Calculated properties

Crystal	Space group	System	experiment	Theory	Remark	Result
Al3CuNiRu	P4mm, tetragonal	-	-	HSE06 hybrid DFT	-	calculated VBM–CBM gap 0.00 eV
MgBaOS	P63mc, hexagonal	-	-	PBEsol+D3(BJ)	-	calculated direct band gap 3.642 eV
GaZn3ScSe6	R3m, rhombohedral	-	-	MACE-MPA-0 (machine-learned potential)	-	atomic volume 25.2 Å³ per atom
rock salt barium oxide	Fm-3m, cubic	+2.4% biaxial strain parallel to (001)	-	r²SCAN+D4	-	atomic volume 21.8 Å³ per atom
wurtzite gallium antimonide	-	-	GaSb (F-43m): thermal conductivity 40 W/(m K) (300 K); GaSb (cubic, F-43m): thermal conductivity 0.33 W/(cm K) (300 K); GaSb (zincblende, F-43m): thermal conductivity 0.35 W/(cm K) (300 K)	PET-OMAD-S (machine-learned potential)	-	average lattice thermal conductivity at 300 K 21.03 W m-1 K-1; lattice thermal conductivity perpendicular to the c axis at 300 K 20.97 W m-1 K-1; κ_L,c(300 K) 21.14 W m-1 K-1; orientation-averaged phonon thermal conductivity at 300 K for isotopically pure material 21.43 W m-1 K-1
zinc oxide	F-43m, cubic	(110)-plane biaxial strain: +1.6%, cell clamped out of plane	-	vdW-DF2	-	E_strained − E_unstrained 5.242 meV atom⁻¹; mean in-plane stress (negative in compression) 4.083 GPa
Ca5B3O9F	Cm	-0.75% uniaxial strain along [010]	unstrained Ca5B3O9F (Cm): volume 12.59 Å³/atom (diffraction)	MACE-MPA-0 (machine-learned potential)	-	atomic volume 12.9 Å³ per atom
AlGa4Sb5	Imm2, orthorhombic	-	-	PET-OMAD-S (machine-learned potential)	-	formation energy per atom -0.12 eV per atom
ZnTe	P63mc	-	-	Stillinger-Weber (force field)	-	lowest q = 0 optical phonon frequency ν_opt (minus sign if imaginary) 27.76 cm⁻¹
Au3CuY2Mg2	I4mm, tetragonal	-	-	PET-MAD-S 1.6 (machine-learned potential)	-	C44 30.95 GPa; Poisson's ratio (Hill) 0.330; polycrystalline longitudinal sound velocity 3.529 km/s; polycrystalline shear wave velocity 1.779 km/s; Debye temperature (elastic) 218.6 K
Cu2SiSe3	Imm2, orthorhombic	-	-	r2SCAN meta-GGA	-	atomic volume 20.7 Å³ per atom
AgK2Cs3Sb2	R-3m, rhombohedral	-4.5% biaxial strain parallel to (0001)	-	TPSSh	-	calculated direct band gap 2.130 eV; E_strained − E_unstrained 22.04 meV atom⁻¹; mean in-plane stress (negative in compression) -1.965 GPa
SnSrNa2Te4	I-42m, tetragonal	-	-	r2SCAN meta-GGA	-	calculated direct band gap 0.749 eV
Ga2NaLiS4	I-4, tetragonal	-	-	PET-OMat-S (machine-learned potential)	-	atomic volume 22.3 Å³ per atom
InCuIrZr	F-43m, cubic	-	-	DFT (PBEsol)	-	C44 73.30 GPa; Poisson's ratio (Hill) 0.388; polycrystalline longitudinal sound velocity 4.418 km/s; polycrystalline shear wave velocity 1.893 km/s; Debye temperature (elastic) 249.6 K
BiSbIn2O6	Pmn21	-	-	r²SCAN+D4	doubtful: it includes the strain energy of another functional's geometry	formation energy per atom -1.56 eV per atom
AuAgY2S4	Pm, monoclinic	-	-	vdW-DF-cx	doubtful: it includes the strain energy of another functional's geometry	formation energy per atom -1.37 eV per atom
Si2Ge3	R3m, rhombohedral	-	-	HSE06 hybrid DFT	-	formation energy per atom 0.02 eV per atom
VLiTe2	P63/mmc, hexagonal	+2% biaxial strain parallel to (0001)	-	MS2	-	atomic volume 21.5 Å³ per atom
NbTaLi2O6	Amm2, orthorhombic	+0.5% biaxial strain parallel to (001)	-	HSE06 hybrid DFT	-	calculated VBM–CBM gap 5.05 eV
MoLaN3	Pmc21, orthorhombic	ε = +1.6% along [010], all other strain components zero	-	DFT (PBEsol)	-	E_strained − E_unstrained 2.931 meV atom⁻¹; σ_uniaxial (tensile > 0) 4.454 GPa
4H-ZnS	P63mc	+1% uniaxial strain along [11-20]	unstrained ZnS (4H, P63mc): band gap 3.85 eV	HSE06 hybrid DFT	-	calculated direct band gap 3.395 eV
AgNa2PO4	I-42m, tetragonal	-	-	DFT (PBEsol)	-	Debye temperature (elastic) 332.7 K
KSbS2	C2/c, monoclinic	+1.5% axial strain in the [010] direction	unstrained KSbS2 (C2/c): band gap 1.67 eV (polycrystal, 300 K, database entry flagged as not calculated)	HSE06 hybrid DFT	-	calculated direct band gap 2.350 eV
CuAl2-type NiTa2	I4/mcm, tetragonal	-2% biaxial strain parallel to (100)	unstrained NiTa2 (I4/mcm): volume 15.55 Å³/atom (diffraction)	r2SCAN meta-GGA	-	atomic volume 15.1 Å³ per atom
AlCuSTe	Cc, monoclinic	+3% biaxial strain parallel to (001)	-	r2SCAN meta-GGA	-	longest Te–X distance (X = first-shell neighbor) 2.633 Å; ε_zz (z normal to the (001) plane) -3.539 %
AgCuTi4	P4/mmm, tetragonal	-	-	r2SCAN meta-GGA	-	room-temperature resistivity 41.0 μΩ cm
Mg4CdS4Se	R3m, rhombohedral	-	-	PET-MAD-S 1.6 (machine-learned potential)	without LO-TO splitting	highest phonon wavenumber at q = 0 (without LO–TO splitting) 398 cm⁻¹
NiRh2ScB	P4/mmm, tetragonal	-	-	DFT-LDA	-	formation energy per atom -0.72 eV per atom
KLi5F6	C2/m	-	-	PBEsol+D3(BJ)	-	formation energy per atom -3.02 eV per atom
ThNa2As2	P-3m1, trigonal	+1.2% biaxial strain parallel to (11-20)	-	LC-ωPBE	-	atomic volume 26.2 Å³ per atom
AlCo7	Fm-3m, cubic	-1.5% axial strain in the [001] direction	-	r2SCAN meta-GGA	-	lowest q = 0 optical phonon frequency ν_opt (minus sign if imaginary) 129.8 cm⁻¹